DFT results

CoBr2 (P-3m1); PBE0; isotropic shear modulus 6.01 GPa; isotropic Young's modulus 15.0 GPa; isotropic Poisson's ratio 0.249; elastic constant C11 58.7 GPa; elastic constant C12 18.6 GPa; elastic constant C13 0.7 GPa
B1 tantalum monocarbide; SCAN; isotropic shear modulus 233 GPa; isotropic Young's modulus 571 GPa; isotropic Poisson's ratio 0.226; elastic constant C11 774 GPa; elastic constant C12 135 GPa; elastic constant C13 135 GPa [measured: shear modulus 216 GPa (room-temperature experiment of Brown et al. 1966), Young's modulus 560 GPa, Poisson's ratio 0.24 (face centered cubic), C11 595 GPa (B1, single crystal, ultrasonics), C12 150 GPa (B1, single crystal, neutron data)]